Calculated properties

Ti2TaAl3 (Pmmm), (110) surface, 4.6 Å film; optB86b-vdW; theoretical VBM–CBM gap 0.00 eV
Bi3SbSe3Te3 (Pm), sheet, 2 layers; HSE06 hybrid DFT; theoretical VBM–CBM gap 0.69 eV
Ga5P2As2Sb (Imm2), (100) surface, 4.0 Å film; DFT (PBEsol); theoretical VBM–CBM gap 0.82 eV
alpha-CsCl (Pm-3m), (110) surface, 11.2 Å film; HSE06 hybrid DFT; theoretical VBM–CBM gap 5.40 eV; vs experiment: bulk CsCl (Pm-3m): band gap = 8.1 eV
Ba2OS (P3m1), (11-20) surface, 4.6 Å film; DFT-LDA; theoretical VBM–CBM gap 2.09 eV
InN (F-43m), (110) surface, 3.6 Å film; DFT (PBE); theoretical VBM–CBM gap 1.14 eV; vs experiment: bulk InN (zincblende, F-43m): band gap = 0.61 eV (direct)
GeC3 (P-4m2); DFT (PBEsol); theoretical VBM–CBM gap 1.24 eV
HfSeTe, sheet; AM05; theoretical VBM–CBM gap 0.00 eV
GaSb, (10-10)-cut slab, about 8 Å thick; DFT (PBE); theoretical VBM–CBM gap 0.53 eV
Ga3Al2Sb5, (11-20)-cut slab, about 9 Å thick ({110} on the underlying cubic axes), with P for the outermost Sb; PW91; theoretical VBM–CBM gap 0.53 eV
Ag2As2S3Se3 (Cm); DFT-LDA (remark: doubtful: the gap is so narrow that the bands may be crossed or inverted); theoretical VBM–CBM gap 0.10 eV
quartz (SiO2) (P3121), (10-10) surface, 5.7 Å film; PW91; theoretical VBM–CBM gap 3.52 eV; vs experiment: bulk SiO2 (quartz, P3121): band gap = 9.0 eV (approximate)
In3PSb2 (P3m1), (11-20) surface, 9.1 Å film; DFT (PBE); theoretical VBM–CBM gap 0.79 eV
InGaO3 (R-3); HSE06@PBE; theoretical VBM–CBM gap 2.97 eV; vs experiment: InGaO3 (β-Ga2O3 type, C2/m): band gap = 3.3 eV (approximate)
SiH (P-3m1); LDA (VWN); theoretical VBM–CBM gap 1.87 eV
YIn3, (111)-cut slab, about 11 Å thick, with Tl for the outermost In; DFT (PBE); theoretical VBM–CBM gap 0.00 eV
Tl2SnCl6 (Fm-3m), (111) surface, 5.9 Å film; HSE06@PBE; theoretical VBM–CBM gap 3.91 eV
cubic HfO2 (Fm-3m); HSE03; theoretical VBM–CBM gap 5.08 eV; vs experiment: HfO2 (P21/c): band gap = 5.9 eV
In3PAsSb (Imm2), (100) surface, 6.5 Å film; HSE06 hybrid DFT; theoretical VBM–CBM gap 0.79 eV
WMoTe4 (Cm); HSE06 hybrid DFT; theoretical VBM–CBM gap 1.31 eV
SiCO4 (C2221), (110) surface, 13.5 Å film; HSE06 hybrid DFT; theoretical VBM–CBM gap 5.08 eV
NiAs-type SnCu (P63/mmc); DFT (PBEsol); theoretical VBM–CBM gap 0.00 eV
HfZrSiGeO8 (I-4m2); r2SCAN meta-GGA; theoretical VBM–CBM gap 5.24 eV
MgSiO3 (C2/m), (100) surface, 18.8 Å film; HSE06@PBE; theoretical VBM–CBM gap 6.26 eV; vs experiment: bulk MgSiO3 (enstatite, Pbca): band gap = 8.8 eV (300 K, normal-incidence specular reflectance)